Calculated properties

Calculations on ordered Ga₀.₅Al₀.₅N (space group P3m1, no. 156) (P3m1-ordered, unlike-pair fraction 17%) with HSE06@PBE yield a calculated band gap Eg of 3.92 eV.

Calculations on ordered HgTe₀.₅S₀.₅ (space group Cm, no. 8) (in the Cd₂TeS lattice) with B3LYP yield a calculated band gap Eg of 0.58 eV.

Calculations on Mg₇SeTe₆ (space group R3̄m, no. 166) (biaxially strained by +1.2% in the (0001) plane) with PBEsol+D3(BJ) yield a calculated band gap Eg of 0.45 eV.

Calculations on Zn₃S₂Se (space group P3m1, no. 156) with HSE06@PBE yield a calculated band gap Eg of 2.45 eV.

Calculations on Zn₂MgO₃ (space group P3m1, no. 156) (biaxially strained by +0.75% in the (0001) plane) with GGA-PBE yield a calculated band gap Eg of 1.17 eV. As measured, Zn2MgO3 (alloy, P63mc) has a band gap of 3.99 eV (film, optical transmission).

With HSE06@PBE, we obtain for Hf2ZrGeO8 (space group C2/m) a calculated band gap Eg of 3.50 eV.

With PBE0@PBE, we obtain for ordered Cd₀.₅Zn₀.₅S₀.₅Se₀.₅ (space group Pmc2₁, no. 26) (-1.2% [010] uniaxial strain) a calculated band gap Eg of 2.79 eV. In the lab, Cd0.5Zn0.5S0.5Se0.5 (wurtzite, P63mc) shows a band gap of 2.45 eV (film, 300 K, optical transmission).

With GGA-PBEsol, we obtain for InN (biaxially strained by +1.6% in the (0001) plane) (remark: doubtful: the gap is so narrow that the bands may be crossed or inverted) a calculated band gap Eg of 0.03 eV. Experimentally, unstrained InN (P63mc) has a band gap of 0.7 eV (approximate).